Simulation summary

Within PBEsol, tantalum nickel sulfide (Cmcm) is found to have a volume per atom of 19.6 Å³/atom. As measured, Sr3Ga3TaSi2O14 (P321) has a volume of 13.15 Å³/atom (diffraction). langasite-type strontium tantalum gallium silicate was studied in PBE+D3, where its volume per atom equals 13.3 Å³/atom. In experiments on FeGe (P213), the volume is 12.89 Å³/atom (diffraction). B20 iron monogermanide was studied in r2SCANh, where its volume per atom equals 13.6 Å³/atom. Experimentally, ZrCr2 (Fd-3m) has a volume of 15.65 Å³/atom (diffraction). C15 ZrCr2 (Fd-3m) was studied in rev-vdW-DF2, where its volume per atom equals 14.8 Å³/atom. Experimentally, MgB2 (P6/mmm) has a volume of 9.68 Å³/atom (diffraction). Within r2SCAN+D4, AlB2-type MgB2 (P6/mmm) is found to have a volume per atom of 9.4 Å³/atom. In experiments on LiFePO4 (Pnma), the volume is 10.41 Å³/atom (293 K, diffraction). Within vdW-DF-cx, lithium ferrophosphate (Pnma) is found to have a volume per atom of 10.3 Å³/atom. Within AM05, HfAu3 (Pmmn) is found to have a volume per atom of 17.4 Å³/atom. Measurements on LiBr (Fm-3m) find a volume of 20.81 Å³/atom (diffraction). Within optB88-vdW, rock-salt lithium bromide is found to have a volume per atom of 20.5 Å³/atom. Experimentally, CsHoZnTe3 (Cmcm) has a volume of 35.31 Å³/atom (153 K, diffraction). Within rev-vdW-DF2, CsHoZnTe3 (Cmcm) is found to have a volume per atom of 35.2 Å³/atom. delafossite palladium cobalt oxide was studied in HSEsol, where its volume per atom equals 9.9 Å³/atom. Within MS2, strontium dihydroxide (Pnma) is found to have a volume per atom of 11.7 Å³/atom. Measurements on Cd2SnO4 (Pbam) find a volume of 12.51 Å³/atom (diffraction). orthorhombic dicadmium stannate was studied in rev-vdW-DF2, where its volume per atom equals 12.9 Å³/atom. CrB-type YSi (Cmcm) was studied in revTPSS, where its volume per atom equals 21.3 Å³/atom. Measurements on In4(P2S6)3 (P21/c) find a volume of 22.39 Å³/atom (diffraction). In4(P2S6)3 (P21/c) was studied in optB86b-vdW, where its volume per atom equals 22.5 Å³/atom. As measured, Nd10OSe14 (I41/acd) has a volume of 25.10 Å³/atom (293 K, diffraction). Within revTPSS, Nd10OSe14 (I41/acd) is found to have a volume per atom of 25.3 Å³/atom. Measurements on Ba2TiO4 (P21/c) find a volume of 17.65 Å³/atom (diffraction). Within r2SCANh, dibarium titanate (P21/c) is found to have a volume per atom of 17.7 Å³/atom. As measured, InGaO3 (P63/mmc) has a volume of 11.42 Å³/atom (diffraction). Within r2SCAN+rVV10, hexagonal InGaO3 is found to have a volume per atom of 11.4 Å³/atom. Measurements on NiCl2 (R-3m) find a volume of 20.31 Å³/atom (diffraction). CdCl2-type nickel dichloride was studied in r2SCANh, where its volume per atom equals 21.0 Å³/atom. Measurements on InF3 (R-3c) find a volume of 15.19 Å³/atom (diffraction). Within rev-vdW-DF2, indium trifluoride (R-3c) is found to have a volume per atom of 14.7 Å³/atom. Within BLYP, ZnSc2S4 (Fd-3m) is found to have a volume per atom of 21.9 Å³/atom. As measured, PbWO4 (I41/a) has a volume of 14.87 Å³/atom (1 K, diffraction). scheelite-type lead(II) tungstate (I41/a) was studied in PBEsol, where its volume per atom equals 14.8 Å³/atom. Experiment gives CsYHgSe3 (Cmcm) a volume of 30.65 Å³/atom (153 K, diffraction). Within PBE, CsYHgSe3 (Cmcm) is found to have a volume per atom of 32.8 Å³/atom. In the lab, ScCu (Pm-3m) shows a volume of 17.26 Å³/atom (diffraction). Within HSE06, B2 ScCu (Pm-3m) is found to have a volume per atom of 17.4 Å³/atom. In the lab, NbNi3 (Pmmn) shows a volume of 12.32 Å³/atom (diffraction). Within MS2, NbNi3 (Pmmn) is found to have a volume per atom of 11.9 Å³/atom.